[r2SCAN] C15 Laves phase BaPd2 in Fd-3m, +1.6% biaxial strain in the (001) plane: volume per atom = 21.7 A^3/atom
[r2SCAN] GaInPSb in Pmm2: cell parameter a = 4.205 angstrom, lattice parameter b = 4.265 angstrom, unit-cell edge length c = 6.063 angstrom, mass density = 5.151 g cm⁻³, average distance from each atom to its closest neighbor = 2.530 angstrom
[GFN1-xTB (tight binding)] Mo3WSe8 in Imm2, +3.6% biaxial strain in the (010) plane: directionally averaged hole effective mass (harmonic mean) = 0.897 mₑ, strain energy = 24.63 meV/atom, mean biaxial stress (tension positive) = 5.273 GPa
[LDA] Al₃Nb₂C₄ in P6₃/mmc: computed band gap = 0.00 eV
[PBEsol] SnS₂, 2D sheet: conduction band minimum below the vacuum level = 5.21 eV
[rigid-ion Morse (force field)] MnO in R-3m, +1% uniaxial strain along [11-20]: volume per atom = 11.0 A^3/atom; vs experiment: unstrained MnO (Fm-3m): volume = 10.97 Å³/atom (diffraction)
[r2SCAN] NiI₃O₉ in P3: largest on-site spin moment = 1.780 μ_B
[r2SCAN] Al₄Cr₂O₉ in Pbam: magnetic moment = 0.40 Bohr magnetons per atom
[PBE+D3] Al₄TeSeS₂ in P3m1, +1.5% biaxial strain parallel to (0001): computed lowest direct bandgap = 1.241 eV
[r2SCAN+D3(BJ)] NbMo3S8 in Imm2 (remark: doubtful): density of states N(E) averaged over approximately E_F ± 0.4 eV = 0.228 states/eV per atom
[MACE-MPA-0 (machine-learned potential)] Nb₃TaC₂N₂ in R-3m, +1.6% biaxial strain parallel to (0001): volume per atom = 11.3 A^3/atom
[B3LYP] CdS in P6₃mc, at the lattice parameters of CdSe: computed band gap = 1.94 eV; vs experiment: unstrained CdS (hexagonal, P63mc): band gap = 2.42 eV